{"formula": "O2Ti", "sg": "R3m", "xc": "rev-vdW-DF2", "V/N [Å³ per atom]": 11, "lab value": "O2Ti (P42/mnm): volume 10.41 Å³/atom (diffraction)"}
{"formula": "TiCu3", "sg": "Pm-3m", "case": "on the lattice of TiPd3", "xc": "HSE06", "net magnetization [μ_B/atom]": 0.6}
{"formula": "IrRh7", "sg": "Fm-3m", "xc": "HSE12", "lowest Γ-point phonon frequency excluding acoustic modes (imaginary reported as negative) [1/cm]": 127.9}
{"formula": "MgCuP", "sg": "P4/nmm", "xc": "HSE06", "remark": "without LO-TO splitting", "maximum zone-center phonon frequency (no LO-TO splitting) [1/cm]": 343}
{"formula": "Ge12SiSn3", "sg": "R3m", "xc": "r2SCAN", "unit-cell edge length a [Å]": 4.135, "c lattice constant [Å]": 80.77, "theoretical density [g cm⁻³]": 5.230, "mean nearest-neighbour (NN) spacing [Å]": 2.489, "shortest Si–X distance (X in the first shell) [Å]": 2.399, "longest Si bond length in the first coordination shell [Å]": 2.559}
{"formula": "Au7Ni", "sg": "I4/mmm", "xc": "PBEsol", "formation energy [eV/atom]": 0.0}
{"formula": "In2SeTe", "sg": "Fmmm", "case": "(010)-plane biaxial strain: -1.5%", "xc": "vdW-DF-cx", "strain-induced change in total energy [meV atom⁻¹]": 2.840, "average in-plane stress (σ_xx + σ_yy)/2 (tensile > 0) [GPa]": -1.019}
{"formula": "CoHf8Pd3", "sg": "P4/mmm", "xc": "PBEsol+DMFT", "max. long-lived d moment (PM state) [μ_B]": 0.500, "largest unscreened (instantaneous) d-shell local moment [μ_B]": 1.490, "mass enhancement m*/m": 1.217}
{"formula": "AlLa3Mg2O8", "sg": "Amm2", "xc": "r2SCAN", "CBM effective mass [m_0]": 0.69}
{"formula": "InSbSnTe4", "case": "sheet", "xc": "MS2", "calculated band gap E_g [eV]": 0.3}
{"formula": "CdHgSSe", "sg": "Pmm2", "xc": "r2SCAN", "unit-cell edge length a [Å]": 4.273, "b [Å]": 4.276, "c lattice constant [Å]": 6.021, "theoretical density [g cm⁻³]": 6.401, "mean nearest-neighbour (NN) spacing [Å]": 2.588}
{"formula": "CuPO3", "sg": "P42/mnm", "xc": "HSE06", "calculated band gap E_g [eV]": 2.4}
{"formula": "HgPbTe4Zn2", "sg": "C2/m", "xc": "SG4", "formation energy [eV/atom]": -0.2}
{"formula": "GaO3V", "sg": "P63/mmc", "xc": "MACE-MPA-0 (machine-learned potential)", "elastic tensor component C44 [GPa]": 88.78, "Voigt-Reuss-Hill Poisson ratio ν_VRH": 0.325, "longitudinal wave speed c_L in a polycrystal [km s⁻¹]": 7.213, "polycrystalline transverse sound velocity [km s⁻¹]": 3.673, "Θ_D (elastic) [K]": 555.6}
{"formula": "C4GeSi7", "sg": "P3m1", "xc": "HSE06", "calculated band gap E_g [eV]": 0.0}
{"formula": "AlSe", "case": "2D sheet, under an in-plane biaxial strain of +2%", "xc": "PBEsol", "strain-induced change in total energy [meV atom⁻¹]": 6.223, "mean in-plane 2D stress (positive = tensile) [N/m]": 1.731}
{"formula": "distorted-rutile NbO2", "sg": "I41/a", "case": "(001)-plane biaxial strain: -1%", "xc": "r2SCAN", "V/N [Å³ per atom]": 12, "lab value": "unstrained NbO2 (I41/a): volume 11.72 Å³/atom (diffraction)"}
{"formula": "NbIr", "sg": "P4/mmm", "case": "+1% uniaxial strain along [001]", "xc": "MN12-L", "optical reflectivity at a wavelength of 589 nm [%]": 54.37, "refractive index n (λ = 589 nm)": 4.411, "k at 589 nm": 3.064, "refractive index n (λ = 193 nm)": 1.288, "k at 193 nm": 2.814}
{"formula": "Rh2SnU2", "sg": "P4/mbm", "case": "(001)-plane biaxial strain: +4.5%", "xc": "PBEsol", "net magnetization [μ_B/atom]": 0.5}
{"formula": "GaBPAs", "sg": "R3m", "case": "-1.2% biaxial strain in the (0001) plane", "xc": "DD-RSH-CAM", "calculated smallest direct gap [eV]": 2.048}
{"formula": "Br2MoO", "sg": "C2/m", "case": "(100)-plane biaxial strain: +3.6%", "xc": "HSE06", "density of states within about 0.2 eV of the Fermi energy [states/eV per atom]": 0.173}
{"formula": "AlCr3Pt12", "sg": "P4/mmm", "xc": "HSE06", "calculated band gap E_g [eV]": 0.0}
{"formula": "BaPb3Pd", "sg": "I4mm", "xc": "PBEsol", "remark": "doubtful", "density of states within about 0.2 eV of the Fermi energy [states/eV per atom]": 0.365}
{"formula": "Cr3Mo3Si2", "sg": "R-3", "case": "+1% strain applied along the [1-100] axis", "xc": "PBEsol", "density of states within about 0.4 eV of the Fermi energy [states/eV per atom]": 0.623, "strain-induced change in total energy [meV atom⁻¹]": 1.357, "σ (uniaxial, tension positive) [GPa]": 3.390}
{"formula": "OSbYZn", "sg": "P4/nmm", "xc": "LAK", "remark": "doubtful: it includes the strain energy of another functional's geometry", "formation energy [eV/atom]": -1.8}
{"formula": "MnCoZrSi2", "sg": "I-4m2", "xc": "PBEsol", "unit-cell edge length a [Å]": 3.732, "c lattice constant [Å]": 9.765, "theoretical density [g cm⁻³]": 6.380, "mean nearest-neighbour (NN) spacing [Å]": 2.384}
{"formula": "tetragonal CHN", "sg": "I4mm", "xc": "rev-vdW-DF2", "V/N [Å³ per atom]": 13}
{"formula": "Cs3TaSe4", "sg": "I-42m", "xc": "DD-RSH-CAM", "calculated smallest direct gap [eV]": 4.433}
{"formula": "Ba2O8Si3", "sg": "P21", "case": "(001)-plane biaxial strain: -1.5%", "xc": "r2SCAN", "remark": "without LO-TO splitting", "maximum zone-center phonon frequency (no LO-TO splitting) [1/cm]": 1167}
{"formula": "IrCoAl2", "sg": "P4/mmm", "case": "on the lattice of IrCoGa2", "xc": "rSCAN", "net magnetization [μ_B/atom]": 0.1}
{"formula": "Pt2Se5Te3Zr2", "sg": "P3m1", "case": "(0001)-plane biaxial strain: +2.4%", "xc": "r2SCAN+D3(BJ)", "unit-cell edge length a [Å]": 3.949, "c lattice constant [Å]": 22.72, "theoretical density [g cm⁻³]": 7.306, "mean nearest-neighbour (NN) spacing [Å]": 2.681, "shortest Pt–X distance (X in the first shell) [Å]": 2.593, "longest Pt bond length in the first coordination shell [Å]": 2.658}
{"formula": "GaInSe3TeZn", "sg": "P1", "case": "P1 site ordering, fraction of unlike pairs = 100%", "xc": "evGW@r2SCAN", "calculated band gap E_g [eV]": 2.3}